Calculated properties

MoSeS (space group No. 12), atomically thin sheet, 2 layers by r²SCAN+D3(BJ) => cleavage energy 0.45 J/m2
InGaAl2O6 (space group No. 146), Zn substitutional on Ga (Zn_Ga), 1 in 4 by PBE => lattice constant a 5.096 Å, lattice constant c 13.59 Å, mean distance from the doped site to its 6 nearest neighbours 2.121 Å, change in volume per atom 0.618 %
LiNbO3-type MgSiO3 by rigid-ion Morse (force field) => shear modulus (Hill average) 93.34 GPa, Young's modulus (Hill average) 243.6 GPa, elastic constant C11 423.3 GPa, elastic constant C12 174.7 GPa, elastic constant C13 97.70 GPa, elastic constant C33 324.2 GPa; vs experimental value: MgSiO3 (Pnma): shear modulus 172.9 GPa (polycrystal, Brillouin scattering); MgSiO3 (phase not stated): Young's modulus 90 GPa (ceramic)
chalcopyrite AgGaSe2 by r²SCAN => hole mass (harmonic mean over directions) 0.246 m_e
Ir(001) surface, 17.3 Å film by LDA => density of states within about 0.2 eV of the Fermi level 0.958 states/eV per atom
hexagonal La2O3 (space group P-3m1), (0001) surface, 6.2 Å film by vdW-DF2 => electron affinity 2.15 eV; vs experimental value: La2O3 (P-3m1): electron affinity 1.9 eV
YNbN2S(11-20) surface (space group No. 187), 7.3 Å film by PBEsol => ionization energy 5.51 eV
ferroelectric orthorhombic HfO2(100) surface, 7.8 Å film by HSE06@PBE => ionization energy 8.45 eV
Pb2Mg3As2O2 (space group No. 139), neutral Mg self-interstitial (Mg_i), 36-atom cell, from the pure elements by LDA (remark: doubtful: it includes the strain energy of another functional's geometry) => formation energy 1.17 eV
NbW3Se4Te4 (space group Pm) by optB88-vdW => formation energy -0.36 eV/atom
bct Sn(001) surface (space group No. 139), 10.5 Å film by PBE+SOC (remark: doubtful) => density of states within about 0.2 eV of the Fermi level 0.590 states/eV per atom
C54 TiGe2(100) surface, 3.7 Å film by rev-vdW-DF2 => work function 4.06 eV
GaAlAsSb(11-20) surface (space group No. 160), 8.4 Å film by HSE06@PBE => calculated smallest direct gap 1.629 eV
Mn2Au5 (space group C2/m), (100) surface, 4.5 Å film by PBEsol => net magnetic moment 1.28 μB/atom
Nb4C3N2 (space group No. 12) by PET-OMAD-S (machine-learned potential) => bulk modulus 229 GPa
MgZnO2(11-20) surface (space group No. 160), 6.5 Å film by HSE06@PBE => electron affinity 3.30 eV
tetragonal PbTiO3 (space group P4mm) by PBE => volume 14.1 Å³/atom; vs experimental value: volume 12.63 Å³/atom (diffraction)
Ru5Rh2(100) surface (space group No. 12), 4.4 Å film by r²SCAN+SOC => density of states within about 0.2 eV of the Fermi level 1.483 states/eV per atom
MnCo(11-20) surface (space group No. 187), 4.9 Å film by PBEsol (remark: doubtful) => mean distance to the nearest neighbour 2.352 Å, distance between the film's outermost nuclei 3.811 Å, shortest distance between two atoms 2.317 Å
WMoSi4, (100) film, about 9 Å thick ({110} on the underlying tetragonal axes), with Ta for the outermost Mo by PBEsol => calculated band gap 0.00 eV
Mn2CoNi (space group P4/mmm), (110) surface, 4.0 Å film by PBEsol => net magnetic moment 2.16 μB/atom
HfN (space group No. 194), neutral N vacancy defect (Vac_N), 36-atom cell, Hf-rich by SevenNet-0 (machine-learned potential) => formation energy -0.21 eV
α-CdSO4(100) surface, 9.8 Å film by HSE06@PBE => ionization energy 9.01 eV
LiSbSe2 (space group No. 8) by HSE06@PBE (remark: doubtful: the step to a band edge, which was taken from another method's bands, may not hold here) => calculated smallest direct gap 0.373 eV